Simulation summary

formula & symmetry & system & theory & remark & result & measured \\
\hline
NiSiP & F-43m & - & r2SCAN & - & crystallographic density D_x 4.782 g cm⁻³; mean nearest-neighbour distance 2.368 Å; a-axis lattice constant 5.469 Å; average Si-site bond length (4 nearest neighbors) 2.368 Å & - \\
Ca2 Cl1 N1 & No. 166 & - & PBEsol & - & ΔH_f -1.67 eV/atom & - \\
Ag1 Hg2 Sc1 Se4 & No. 121 & lattice fixed to that of AgHg2AlSe4 & evGW@r2SCAN & - & theoretical electronic band gap 1.73 eV & - \\
SrGe3Si & I4mm & - & PET-MAD-S 1.6 (machine-learned potential) & - & V/N 21.7 Å³ per atom & - \\
MgSc2In & P4/mmm & - & BEEF-vdW & - & min. optical phonon freq. at Γ (imag. as negative) 134.2 1/cm & - \\
ordered Zr0.5Ti0.5Ta2Mo3 & No. 12 & - & HSE06 & - & V/N 16.6 Å³ per atom & - \\
Br6 Cd1 Na2 Sn1 & No. 146 & - & PBEsol & - & theoretical smallest valence-to-conduction band gap at the same k-point 2.423 eV & - \\
Ge1 S2 Sr1 & No. 166 & - & LDA & - & electron effective mass m* 0.27 m₀ & - \\
ordered GeS0.2Se0.6Te0.2 & No. 160 & at p = 6 GPa & PBEsol & - & V/N 20.2 Å³ per atom & - \\
Ca2MgAl2Se6 & P1 & - & optPBE-vdW & - & V/N 30.3 Å³ per atom & - \\
chalcopyrite ZnSnAs2 & No. 122 & -2.4% strain applied along the [001] axis & PBEsol & - & theoretical electronic band gap 0.00 eV & unstrained ZnSnAs2 (I-42d): band gap = 0.7 eV (polycrystal, thermal gap from Arrhenius slope of high-temperature conductivity) \\
Na2Ba & P63/mmc & - & PBEsol & - & K_0 9 GPa & - \\
ordered CdSn0.5Si0.5As2 & No. 121 & - & LDA & - & ΔH_f -0.04 eV/atom & - \\
As1 P1 Sr2 Zn1 & No. 36 & - & r2SCAN & - & electron effective mass m* 0.18 m₀ & - \\
H2 Pd1 Sr1 & No. 166 & - & r2SCAN & - & ΔH_f -0.55 eV/atom & - \\
F8 Hg1 Sr3 & No. 221 & - & PET-OMAD-S (machine-learned potential) & - & V/N 15.5 Å³ per atom & - \\
B1 Ga3 P4 & No. 115 & - & HSE06 & - & theoretical smallest valence-to-conduction band gap at the same k-point 1.448 eV & - \\
Cd2 S1 Te2 Zn1 & No. 119 & - & PBEsol & - & V/N 28.7 Å³ per atom & - \\
Ba2 O7 Ta2 & No. 12 & - & PBEsol & doubtful & electron effective mass m* 1.74 m₀ & - \\
AlSiCN & P3m1 & +1.5% biaxial strain in the (11-20) plane & PBEsol & - & V/N 10.7 Å³ per atom & - \\
Li3BiSe4 & Cmmm & - & PBEsol & - & K_0 48 GPa & - \\
Al1 In1 Mg1 Se4 & No. 82 & - & HSE03 & - & theoretical electronic band gap 2.62 eV & - \\
Cu2 O5 Sr3 & No. 71 & - & MACE-MPA-0 (machine-learned potential) & - & V/N 14.4 Å³ per atom & - \\
PbZn4SeTe4 & R3m & - & r2SCAN & - & orientationally averaged effective hole mass (harmonic average) 0.345 m₀ & - \\